mercuric cyanamide (HgCN$_{2}$) in P2$_{1}$/c, (001) in-plane biaxial strain of -1.5%, no out-of-plane cell relaxation | DFT-HSE06 | onset energy of strong light absorption (abs. coeff. 10/μm) 3.977 eV | reflectance at 589 nm 14.43 % | n at 589 nm 2.225 | absorption index k at 589 nm 0.000 | n at 193 nm 2.187 | absorption index k at 193 nm 0.714
Mn-Cu-Zn compound MnCuZn$_{6}$ in P4/mmm, (001) in-plane biaxial strain of +3%, no out-of-plane cell relaxation | DFT-PBEsol | magnetization M 0.40 μB/atom
TiPt2Al in Fm-3m | DFT-r2SCAN | a 6.241 angstrom | mass per unit volume 12.70 g/cm³ | average nearest-neighbor distance 2.703 angstrom
Ca$_{3}$Cu$_{2}$Be$_{2}$P$_{4}$ (calcium copper beryllium phosphide) in P$\bar{3}$m1 | DFT-PBEsol | elastic stiffness coefficient c$_{33}$ 121.2 GPa | elastic stiffness coefficient c$_{44}$ 46.82 GPa | Poisson's ratio ν$_{H}$ in the Hill approximation 0.238 | longitudinal wave velocity of the polycrystalline aggregate 6.689 km/s | polycrystalline shear wave velocity 3.921 km/s | Debye temperature Θ$_{D}$ from the average sound velocity 501.7 K
MnWN2 in P63/mmc | SevenNet-0 (machine-learned potential) (remark: without LO-TO splitting) | maximum zone-center phonon frequency (no LO-TO splitting) 603 cm-1
Ta-Hf-Ni compound Ta$_{5}$Hf$_{4}$Ni in P4/mmm | HISS | average DOS within approximately ±0.2 eV of the Fermi level 0.794 states/eV per atom
Hg3CdS4 in Amm2 | DFT-PBEsol | E$_{form}$ -0.28 eV atom⁻¹
zirconium orthogermanate (ZrGeO$_{4}$) in P4/nbm, (001)-plane biaxial strain: +2% | r²SCAN+D3(BJ) | calculated direct band gap 3.838 eV
Zr$_{5}$C$_{4}$O in Immm | AM05 | volume per atom 12.6 A^3/atom
zircon-type scandium orthovanadate in I4$_{1}$/amd, (110)-plane biaxial strain: -3% | DFT-HSE06 | calculated band gap E$_{g}$ 4.35 eV; vs experimental value: unstrained ScVO4 (I41/amd): optical gap 3.49 eV (77 K, lowest band of the luminescence excitation spectrum)
Au-Ni-In compound AuNi$_{4}$In in Cmmm | PET-OMat-S (machine-learned potential) | Voigt–Reuss–Hill shear modulus 41.00 GPa | Young's modulus E in the Hill approximation 113.2 GPa | Poisson's ratio ν$_{H}$ in the Hill approximation 0.381 | longitudinal wave velocity of the polycrystalline aggregate 4.349 km/s | polycrystalline shear wave velocity 1.908 km/s | Debye temperature Θ$_{D}$ from the average sound velocity 269.8 K
Sc2Sb2Se3Te3 in Imm2 | PET-OMat-S (machine-learned potential) | lowest zone-center optical phonon frequency (negative if imaginary) -62.17 cm-1
lanthanum orthovanadate (LaVO$_{4}$) in I4$_{1}$/a | optPBE-vdW | volume per atom 13.8 A^3/atom; vs experimental value: LaVO4 (P21/c): volume 13.90 Å³/atom (293 K, diffraction)
Ba$_{2}$IrPtO$_{6}$ (barium iridium platinum oxide) in P$\bar{3}$m1 | DFT-PBEsol | calculated band gap E$_{g}$ 0.00 eV
CH$_{4}$N$_{2}$Te in P4/nmm | rev-vdW-DF2 | volume per atom 13.5 A^3/atom
NiTaF$_{6}$ (nickel tantalum fluoride) in P4/mmm, P4/mmm-ordered, unlike-pair fraction 33% | PBEsol+U | volume per atom 16.4 A^3/atom
Nb-Cr compound Nb$_{6}$Cr in C2/m, (010)-plane biaxial strain: +2% | DFT-PBEsol | volume per atom 16.9 A^3/atom
V-Mo-Co compound V$_{4}$Mo$_{3}$Co in P4/mmm | DFT-r2SCAN | average DOS within approximately ±0.2 eV of the Fermi level 0.764 states/eV per atom | spin polarization near E$_{F}$ 28.20 % | highest spin moment of any atom 1.496 Bohr magnetons
Ir-Cu-Al compound Ir$_{4}$Cu$_{3}$Al in I4/mmm | DFT-r2SCAN | elastic stiffness coefficient c$_{33}$ 306.4 GPa | elastic stiffness coefficient c$_{44}$ 153.5 GPa | Poisson's ratio ν$_{H}$ in the Hill approximation 0.342 | longitudinal wave velocity of the polycrystalline aggregate 4.905 km/s | polycrystalline shear wave velocity 2.402 km/s | Debye temperature Θ$_{D}$ from the average sound velocity 341.3 K
Ir-Ni-Cu compound IrNi$_{6}$Cu in P4/mmm | SevenNet-0 (machine-learned potential) | E$_{form}$ 0.03 eV atom⁻¹
Mo3RuIrPt in Amm2, No. 38 | PET-OMat-S (machine-learned potential) | E$_{form}$ -0.13 eV atom⁻¹
Nb-Cr-Mn compound Nb$_{2}$CrMn in Fm$\bar{3}$m | DFT-HSE06 | bulk modulus B$_{0}$ 228 GPa
Mg2LuWO6 in R3 | SevenNet-0 (machine-learned potential) | lowest zone-center optical phonon frequency (negative if imaginary) -318.2 cm-1
RbFeF$_{6}$ (rubidium iron fluoride) in R$\bar{3}$m | PBEsol+U+SOC | highest spin moment of any atom 2.708 Bohr magnetons | largest orbital moment magnitude on any atom 0.003 Bohr magnetons
Co$_{7}$Ge (cobalt germanide) in Fm$\bar{3}$m | DFT-r2SCAN | E$_{form}$ 0.01 eV atom⁻¹
Ca$_{2}$CdO$_{3}$ (calcium cadmium oxide) in P$\bar{3}$m1 | SevenNet-0+D3(BJ) (machine-learned potential) | bulk modulus B$_{0}$ 117 GPa
stannic sulfide (SnS$_{2}$) in Fd$\bar{3}$m | GLLB-SC | harmonic average of the effective mass of holes over crystal directions 0.938 m0
Be$_{2}$HgSe$_{3}$ (beryllium mercury selenide) in Cc | DFT-r2SCAN | E$_{form}$ -0.66 eV atom⁻¹
ordered K$_{0.5}$Na$_{0.5}$NbSe$_{3}$ in Pmm2 | DFT-PBEsol | volume per atom 25.8 A^3/atom
CH$_{3}$N$_{3}$O$_{2}$Se in P$\bar{1}$ | r²SCAN+D3(BJ)-ATM | E$_{form}$ 0.06 eV atom⁻¹
Al-Fe-Ir-Rh compound Al$_{4}$Fe$_{2}$IrRh in P4/mmm | N12 (remark: doubtful: it includes the strain energy of another functional's geometry) | E$_{form}$ -0.76 eV atom⁻¹
YCuW2O8 in P-1 | DFT-HSE06 | calculated direct band gap 2.671 eV